First-principles data

DFT-r2SCAN run on orthorhombic tantalum oxide phosphate (Imm2) finished: energy above the convex hull of competing phases = 33 meV atom⁻¹
DFT-r2SCAN run on orthorhombic diruthenium phosphide (Pnma), spin-unpolarized finished: average volume per atom = 13.1 Å3/atom [observed: Ru2P (Pnma): volume = 13.09 Å³/atom (diffraction)]
DFT-PBEsol run on orthorhombic LuPt (Cmcm) finished: density ρ = 15.15 g/cm^3, Fermi-level density of states = 0.63 per eV per atom
RPBE run on tetragonal CaAu₂Ge₂ (I4/mmm), compare: mixture finished: RPBE equilibrium volume = 21.85 Å3/atom, RPBE formation energy = -0.426 eV/atom [observed: volume = 20.08 Å³/atom (diffraction)]
DFT-r2SCAN run on tetragonal BeGeN₂ (P-4m2) finished: net magnetic moment μ = 0.00 Bohr magnetons per atom
DFT-PBE run on hexagonal Na₃PtAu₂In₃ (P-62m) finished: formation energy per atom = -0.38 eV/atom
DFT-r2SCAN run on BePd2S3 (I-4m2) finished: average volume per atom = 17.3 Å3/atom
DFT-r2SCAN run on trigonal CdI (P-3m1) finished: average electron effective mass = 0.24 m_e